Calculated properties

| Formula | Space group | Case | Theory | Remark | Result | experiment |
|---|---|---|---|---|---|---|
| CaInGaF₆ | P312 | In-site Mg (Mg_In), dopant: Mg, 25% | DD-r2SCANH | doubtful | theoretical maximum gap around the Fermi energy 2.653 eV | - |
| SrCu₂O₂ | I4₁/amd | - | RS-DDH | - | theoretical maximum gap around the Fermi energy 3.449 eV; theoretical electronic gap between occupied and empty levels 3.449 eV | band gap = 3.3 eV (298 K) |
| MgPb₄Se₅ | C2/m | neutral Se vacancy (V_Se) (site 3 of 3), 30-site supercell | HSE06 | - | theoretical maximum gap around the Fermi energy 0.433 eV; theoretical electronic gap between occupied and empty levels 0.430 eV | - |
| Ca₃SiO | Imma | O-site P (P_O), 1 out of 6 | PBEsol | - | theoretical maximum gap around the Fermi energy 0.205 eV; theoretical electronic gap between occupied and empty levels 0.000 eV | undoped Ca3SiO (Imma): band gap = 0.87 eV (powder, diffuse reflectance) |
| zircon scandium vanadate | - | Sc-site Pb (Pb_Sc), dopant: Pb, 25% | r2SCAN+rVV10 | doubtful: the moment doesn't fit the electron count, so bands are partly filled on this k-mesh | theoretical maximum gap around the Fermi energy 1.324 eV; theoretical electronic gap between occupied and empty levels 0.000 eV | undoped ScVO4 (I41/amd): optical gap = 3.49 eV (77 K, lowest band of the luminescence excitation spectrum) |
| ZnGePAs | Cc | P-site S (S_P), 1 out of 8 | r2SCAN+D3(BJ)-ATM+SOC | - | theoretical maximum gap around the Fermi energy 0.782 eV; theoretical electronic gap between occupied and empty levels 0.000 eV | - |
| Rb₄K₂Fe₂O₅ | Cm | Fe-site Al (Al_Fe) (site 1 of 2), 1 out of 4 | r2SCAN+rVV10 | - | theoretical maximum gap around the Fermi energy 0.869 eV; theoretical electronic gap between occupied and empty levels 0.466 eV | - |
| 2H-zinc(II) selenide | - | - | HSE06 | - | theoretical maximum gap around the Fermi energy 2.377 eV; theoretical electronic gap between occupied and empty levels 2.377 eV | band gap = 2.8 eV (wurtzite) |